With PBE+D3(BJ), we obtain for a substitutional antimony impurity (Sb_Te) in trigonal Te (space group P3_221) (dopant: Sb, 3.7%) a calculated HOMO-LUMO gap of 0.000 eV.
Calculations on TaTe2 (space group P6_3/mmc) with LDA yield a calculated band gap of 0.00 eV. Experiment gives TaTe2 (C2/m) a band gap of 0 eV (metallic, no gap).
With LDA, we obtain for Sb6SSe4Te4 (space group Cm) (remark: doubtful: it includes the strain energy of another functional's geometry) an E_form of -0.20 eV atom⁻¹.
With HSE03, we obtain for HfZrSi2O8 (space group I-4) a calculated max. energy gap near EF of 5.776 eV and a calculated HOMO-LUMO gap of 5.776 eV.
Calculations on the c-BP (110) surface (d_slab = 8.0 Å) with PBE+D3(BJ) yield an ionization energy of 5.74 eV.
Calculations on the brookite TiO2 (010) surface (space group Pbca) (d_slab = 4.6 Å) with LDA yield an ionization energy of 8.45 eV. Measurements on TiO2 (anatase, I41/amd) find an ionisation energy of 7.3 eV (valence band maximum relative to vacuum).
With PBE+D3(BJ), we obtain for a neutral missing sulfur atom (v_S) (site 3 of 3) in W2S3Se (space group P3m1) (vs. pure elements, 24 atoms/cell) a formation energy E_f of 3.61 eV.
Calculations on LaNiBN (space group P4/nmm) with vdW-DF2 (remark: doubtful: it includes the strain energy of another functional's geometry) yield an E_form of -0.99 eV atom⁻¹.